First-principles data

Formula, Space group, Case, expt., Functional, Remark, Conduction-band effective mass [m_0]
SnWO5, Amm2, -, -, r²SCAN, doubtful: the gap is so narrow that the bands may be inverted, 0.30
YLuTa2O8, P2, -, -, r²SCAN, -, 1.87
ordered Zr0.25Ti0.75O2, P-4m2, at p = 16 GPa, -, GFN1-xTB (tight binding), doubtful, 1.09
SbTaO4, Cmmm, -, -, optB86b-vdW, -, 0.46
AlGaMgO4, R3m, at p = 3 GPa, -, GGA-PBEsol, -, 0.31
PbTe, P63/mmc, -, "PbTe (halite, Fm-3m): electron mass 0.21 m_e (density-of-states)", GGA-PBEsol, doubtful, 0.15
ordered Sn0.25Ge0.5Si0.25O2, Pmmm, -, -, GGA-PBEsol, -, 0.22
ordered Hg0.4Mg0.6S0.8Se0.2, R3m, "(0001) plane strained biaxially by +2%, remaining dimensions unchanged", -, GGA-PBEsol, doubtful: the gap is so narrow that the bands may be inverted, 0.07
In2GaP3, P3m1, +0.5% equibiaxial strain in (0001), -, GLLB-SC, -, 0.11
rutile TiO2, -, "(001) plane strained biaxially by +1.5%, remaining dimensions unchanged", "unstrained TiO2 (anatase, I41/amd): electron mass 1 m_e (single crystal)", GFN1-xTB (tight binding), -, 1.21
Sr2BN2Cl, R-3m, -, -, GLLB-SC, -, 0.47
ZnSe, -, -, electron mass 0.17 m_e, LDA (VWN), -, 0.08